First-principles data

Crystal, Space group, Case, Functional, Remark, Result, experiment
NbTaCo2, P4/mmm, -, PBE, doubtful, "density of states within about 0.2 eV of the Fermi level 0.708 states/eV per atom; spin polarisation near the Fermi level 15.15 %; resistivity times mean free path, ρλ (along c) 12.86 10⁻¹⁶ Ω m²", -
rhombohedral BaTiO3, R3m, -, PBE, -, static dielectric constant 31.5, "static permittivity 500 (trigonal, 173 to 203 K, approximate, below 1e8 Hz)"
Al3PAs2, P3m1, -, GFN1-xTB (tight binding), without LO-TO splitting, highest zone-center phonon frequency 408 cm-1, -
FeCo2Pd4, R-3m, -, PBEsol, -, volume 13.2 Å³/atom, -
Zn2NI, -, sheet, PBE0@PBE, -, calculated band gap 2.44 eV, -
HfPtP2Cl2, P2/m, -, MACE-MPA-0 (machine-learned potential), -, formation energy -0.55 eV/atom, -
Sn5GePb4, Imm2, -, LDA, -, density of states within about 0.2 eV of the Fermi level 0.157 states/eV per atom, -
HfZrO4, P-4m2, +1.2% biaxial strain in the (001) plane, GW (G0W0@PBE), -, calculated band gap 5.58 eV, -
In2Ga5P7, R3m, -, PET-OMAD-S (machine-learned potential), -, formation energy -0.32 eV/atom, -
ferroelectric orthorhombic ZrO2, -, -1.2% uniaxial strain along [001], PBEsol, -, volume 11.2 Å³/atom, unstrained ZrO2 (Pca21): volume 11.28 Å³/atom (diffraction)
Hg8S5Se3, P3m1, -, Stillinger-Weber (force field), -, lowest optical phonon at the zone centre (negative if imaginary) 18.67 cm⁻¹, -
CaF2, Fm-3m, -, PBEsol, -, bulk modulus 84 GPa, "bulk modulus 86.4 GPa (fluorite, isotropic polycrystal average)"
Sc5InN6, C2/m, -, PET-OMAD-S (machine-learned potential), -, volume 11.4 Å³/atom, -
W2MoN3, Amm2, "+3% biaxial strain in the (010) plane, other dimensions held", PBE, -, "density of states within about 0.2 eV of the Fermi level 0.602 states/eV per atom; mean in-plane stress, positive in tension 22.84 GPa", -
SnGe2SiO8, Pmmm, -, r²SCAN+rVV10, doubtful: it includes the strain energy of another functional's geometry, energy relative to the Imm2 order 11.07 meV/atom, -
InAlP2, P-4m2, +1.6% biaxial strain in the (001) plane, PBE, -, lowest optical phonon at the zone centre (negative if imaginary) 103.8 cm⁻¹, -
AuAg3, P-6m2, -, AM05, -, volume 16.7 Å³/atom, -
Hf2Ti2C3N, R3m, -1.6% uniaxial strain along [1-100], PET-OMAD-S (machine-learned potential), -, "energy relative to the unstrained cell 3.665 meV/atom; uniaxial stress, positive in tension -6.718 GPa", -
InScZnO4, R3m, +1% uniaxial strain along [11-20], LDA, -, mean electron effective mass 0.26 m_e, -
Al5GaN6, P31m, -, vdW-DF-C09, -, calculated smallest direct gap 3.861 eV, -
MoIrSi, F-43m, on the lattice of MoCoSi, PBE, -, lowest optical phonon at the zone centre (negative if imaginary) 320.0 cm⁻¹, -
K2MnCoF6, P4/mmm, +2.4% uniaxial strain along [100], PET-OMat-S (machine-learned potential), not the ground state, volume 14.9 Å³/atom, -
WTiCSi, R3m, -, PW91, -, density of states within about 0.2 eV of the Fermi level 0.719 states/eV per atom; mean Fermi velocity 3.756 10⁵ m/s, -
In2O3, P3121, -1% biaxial strain in the (11-20) plane, r2SCAN, -, calculated smallest direct gap 0.972 eV, "unstrained In2O3 (cubic, Ia-3): band gap 2.8 eV"
ZnSiN2, P3m1, at 1.5 GPa, PBE, -, lowest optical phonon at the zone centre (negative if imaginary) 163.2 cm⁻¹, -
WSSe, -, ultrathin sheet, LDA, -, calculated band gap 1.82 eV, -
InGaAs2, R-3m, -, r2SCAN, -, density 6.638 g/cm³; mean distance to the nearest neighbour 2.717 Å; lattice constant a 3.886 Å; lattice constant c 19.19 Å; mean distance from the As site to its 6 nearest neighbours 2.757 Å, -
C, -, "sheet, -3% biaxial strain in its plane", rSCAN, doubtful, work function 4.04 eV, -
GeSi2, I-4m2, -, r2SCAN, -, volume 20.9 Å³/atom, -
Sc2O3, R-3c, -2% uniaxial strain along [0001], PBEsol, -, "energy relative to the unstrained cell 2.925 meV/atom; uniaxial stress, positive in tension -3.818 GPa", -
monoclinic AlGaO3, -, -, SevenNet-0 (machine-learned potential), -, volume 10.2 Å³/atom, -
InGaPSb, Pmm2, -2.4% biaxial strain in the (100) plane, SevenNet-0 (machine-learned potential), -, "energy relative to the unstrained cell 7.639 meV/atom; mean in-plane stress, positive in tension -1.844 GPa", -